CuBS2 (I-42d), -0.8% biaxial strain in the (100) plane
functional: DFT-PBEsol
electron effective mass: 0.44 m_e

RuHfCl₆ (P3̄1m)
functional: r²SCAN+rVV10
bulk modulus: 19 GPa

AgPdSn (F-43m), on the lattice of AgAuSn
functional: DFT (LDA)
elastic constant C44: 12.44 GPa
Poisson's ratio (Hill average): 0.427
longitudinal speed of sound in a polycrystal: 3.216 km/s
transverse speed of sound in a polycrystal: 1.149 km/s
elastic Debye temperature: 140.1 K

davemaoite (calcium metasilicate) (Pm3̄m), at p = 3 GPa
functional: DFT-HSE06
volume: 9.0 Å³/atom
experimental value: CaSiO3 (P-1) at ambient pressure: volume = 12.18 Å³/atom (diffraction)

Sn₂Pd₄Mg₃ (P3̄m1)
functional: r²SCAN-L
density of states within about 0.2 eV of the Fermi level: 0.302 states/eV per atom

Th₄N₂Sb₂SO (C222)
functional: LAK
computed smallest direct gap: 0.681 eV

Al₂AsBi (I4̄2d)
functional: DFT-r2SCAN
formation energy: -0.28 eV/atom

InZr₆Hf (Amm2), -1.6% axial strain in the [001] direction
functional: HSE12s
computed band gap: 0.00 eV

ordered Sr₂Sn₀.₅Ge₀.₅O₄ (Cmmm)
functional: M06-2X
computed smallest direct gap: 8.000 eV

C₁₃H₆S₁₂ (P1̄), at p = 0.5 GPa
functional: DFT (LDA)
electron effective mass: 2.16 m_e

ordered Ba₀.₅Sr₀.₅Zr₀.₅Ti₀.₅O₃ (F4̄3m), +3% axial strain in the [001] direction
functional: rigid-ion Morse (force field)
energy relative to the unstrained cell: 6.773 meV/atom
uniaxial stress, positive in tension: 5.129 GPa

RhSrNaF₆ (P312), +2.4% isotropic strain within the (0001) plane
functional: DFT-r2SCAN
remark: doubtful
electron effective mass: 5.04 m_e